| formula | space group | system | theory | remark | result | lab value |
|---|---|---|---|---|---|---|
| Mo₅B₆ | Cmmm | biaxially strained by -3% in the (001) plane | DFT-PBEsol | - | calculated electronic band gap 0.0 eV | - |
| ordered In₀.₅Sc₀.₂₅Al₀.₂₅N | P3m1 | - | SevenNet-0 (machine-learned potential) | - | V/N 14 Å³/atom | - |
| MgCl₂ | P4₂/mnm | - | DFT-PBE | without LO-TO splitting | maximum zone-center phonon frequency (no LO-TO splitting) 308 1/cm | - |
| HfNb | Pm3̄m | - | DFT-PBE | - | calculated electronic band gap 0.0 eV | HfNb (phase not stated): band gap 0 eV (a metal, no gap) |
| InGaTe₃ | R32 | - | DFT-PBEsol | - | mass per unit volume 6.364 g/cc; mean NN distance 2.831 angstrom; a-axis length 7.254 angstrom; lattice parameter c 19.49 angstrom | - |
| Mg₂ZrSnO₆ | P4/mmm | - | DFT-PBE | - | elastic tensor component C33 301.4 GPa; elastic tensor component C44 48.66 GPa | - |
| Sn2CGe | R3m | - | DFT-PBE | doubtful | average Fermi velocity 4.358 10⁵ m/s | - |
| rock-salt TiN | Fm3̄m | biaxially strained by +2.25% in the (001) plane | DFT-PBE | - | V/N 10 Å³/atom | unstrained TiN (Fm-3m): volume 9.51 Å³/atom (diffraction) |
| NiFe | P4/nmm | -2% biaxial strain in the (110) plane | vdW-DF | - | magnetic moment per atom 1.6 Bohr magnetons per atom | unstrained NiFe (alloy, Fm-3m): saturation moment per atom 1.64 μB (magnetic induction) |
| Al2AsSb | P3m1 | +2% uniaxial strain along [0001] | PBE+D3(BJ) | - | calculated electronic band gap 0.3 eV | - |
| ZrMg | Pm3̄m | - | DFT-PBEsol | without LO-TO splitting | maximum zone-center phonon frequency (no LO-TO splitting) 270 1/cm | - |
| B2 MgLa | - | - | r2SCAN+D3(BJ)-ATM | - | calculated electronic band gap 0.0 eV | band gap 0 eV (a metal, no gap) |
| TiMoN | I4̄m2 | - | PET-MAD-S 1.6 (machine-learned potential) | - | elastic tensor component C44 98.38 GPa; Poisson's ratio (Voigt–Reuss–Hill average) 0.293; aggregate compressional wave velocity V_P 7.276 km/s; transverse sound velocity v_t of the polycrystalline aggregate 3.934 km/s; Θ_D (elastic) 571.4 K | - |
| TiSi₂O₆ | C2 | - | DFT-PBE | - | mass per unit volume 2.399 g/cc; mean NN distance 1.653 angstrom; a-axis length 9.481 angstrom; cell length b 5.058 angstrom; lattice parameter c 5.776 angstrom; cell angle beta (conventional cell) 91.19 deg | - |
| RuNbO₄ | Cmmm | - | DFT-PBE | - | a-axis length 6.698 angstrom; cell length b 6.737 angstrom; lattice parameter c 3.047 angstrom; mass per unit volume 6.230 g/cc; mean NN distance 2.014 angstrom; shortest Ru nearest-neighbor distance 2.030 angstrom | - |
| Dy₇Eu₄Ni₄In₉ | Cmmm | - | PBE+U | - | enthalpy of formation -0.4 eV/atom | - |
| ordered GeS₀.₅Se₀.₂₅Te₀.₂₅ | Pm | biaxially strained by +2% in the (001) plane | GW (G0W0@PBE) | - | calculated electronic band gap 1.1 eV | - |
| Cu₄OsN₄ | P4̄3m | - | DFT-PBEsol | - | V/N 11 Å³/atom | - |
| Al5B2P7 | Imm2 | +3% biaxial strain in the (001) plane | PET-OMat-S+D3(BJ) (machine-learned potential) | - | V/N 18 Å³/atom | - |
| Ti4Mo4C5 | Cm | +2% biaxial strain in the (010) plane, other dimensions held | DFT (r2SCAN) | - | calculated electronic band gap 0.0 eV | - |
| cubic SrSnO₃ | - | - | GW (G0W0@PBE) | - | calculated electronic band gap 3.0 eV | SrSnO3 (perovskite, Pnma): optical gap 4.06 eV |
| ordered Sc₀.₅In₀.₅N | P4̄m2 | - | DFT-PBEsol | - | bulk modulus 141 GPa | - |
| CdHgSe2 | P3m1 | -1.5% biaxial strain in the (11-20) plane | PET-MAD-S 1.6 (machine-learned potential) | - | lowest Γ-point phonon frequency excluding acoustic modes (imaginary reported as negative) 22.14 1/cm | - |
| D019 Mg₀.₂₅Cd₀.₇₅ | - | - | DFT-PBEsol | - | DOS at the Fermi level 0.315 states/eV per atom | - |